[LDA] CuPt-type InGaP2, (11-20) facet, 4.0 Å thick film: electron affinity = 3.93 eV
[LDA] rhombohedral Sb, (0001) facet, 14.7 Å thick film: surface energy = 0.33 J/m²
[LDA] Ge4SOSeTe [Pm] (remark: doubtful): hole mass (harmonic mean over directions) = 0.452 m_e
[PBE] BaCa3Zn2N4 [Amm2, no. 38]: density = 4.050 g/cm³, mean distance to the nearest neighbour = 2.082 Å, lattice constant a = 5.325 Å, lattice constant b = 5.383 Å, lattice constant c = 12.71 Å, mean distance from Ca to its 5 nearest neighbours = 2.633 Å
[HSE06@PBE] ZrSnS4 [Imma, no. 74], (110) facet, 5.1 Å thick film: electron affinity = 4.66 eV
[HSE03] ZrTiO4 [Pmn21], (100) surface, 3.9 Å film: calculated band gap = 5.66 eV; vs expt.: bulk ZrTiO4 (alloy, Pbcn): band gap = 3.65 eV (diffuse reflectance at room temperature)
[PBE] SnGe [Imm2, no. 44], (010) facet, H-capped slab of thickness 6.6 Å: calculated band gap = 0.79 eV
[PET-OMAD-S (machine-learned potential)] PtIrGeSi [Pmn21, no. 31]: volume = 15.1 Å³ per atom
[r2SCAN] Li3BN2 [P42/mnm], Si substituting for B, 1 in 4: net spin moment of the cell = 1 μB, largest spin moment on one atom = 0.143 μB
[PET-OMat-S (machine-learned potential)] D022-TiGa3 [I4/mmm, no. 139], (100) facet, 9.5 Å thick film: surface energy = 1.35 J/m²
[PBE] Ta2NbAl9 [C2/m, no. 12]: density of states within about 0.4 eV of the Fermi level = 0.163 states/eV per atom
[rev-vdW-DF2] In4TeSeS2 [Pm, no. 6]: electron effective mass = 0.09 electron masses